DFT results

formula, space group, system, functional, average volume per atom [Å3/atom], experimental value
MgSb2O6, P-31m, -, HSE06, 11.7, MgSb2O6 (P42/mnm): volume 10.97 Å³/atom (diffraction)
ordered Sc0.25Al0.75N, "P3m1, no. 156", -, HSE06, 11.3, -
ordered Mg0.5Zn0.5O, "P-6m2, no. 187", +0.8% strain applied along the [1-100] axis, PET-MAD-S 1.6 (machine-learned potential), 11.2, -
TaCu2Al3, "P4mm, no. 99", -, r2SCAN, 14.5, -
La2Fe2AlSiC, "Cm, no. 8", -, OFR2, 17.9, -
Ta4Mo, "R-3m, no. 166", -, HISS, 17.5, -
TaRhCoMn, "I-4m2, no. 119", -, PBEsol, 13.0, -
VW2S4, "C2/m, no. 12", -, PBEsol, 15.1, -
Hf2ZrRh6Ga3, "Immm, no. 71", -, PBEsol, 15.1, -
K2PtS2, "Cmc2_1, no. 36", -, PET-OMAD-S (machine-learned potential), 24.4, K2PtS2 (Immm): volume 23.82 Å³/atom (diffraction)
SnPb3CGe3, "P3m1, no. 156", -, HISS+SOC, 26.5, -
CaCu2Sn2, "C2/m, no. 12", -, r2SCAN+D3(BJ), 20.7, -
LaF2I, "R-3m, no. 166", -, PBEsol+D3, 21.3, -
CaMgSi, "P4/nmm, no. 129", -, LDA, 22.0, "CaMgSi (Pnma): volume 22.68 Å³/atom (100 K, diffraction)"
L12 Ni3Ge, "Pm-3m, no. 221", biaxially strained by -1.5% in the (111) plane, HSE06, 10.8, -
ScGaAlN3, P3m1, -1.5% biaxial strain in the (0001) plane, r2SCAN, 9.5, -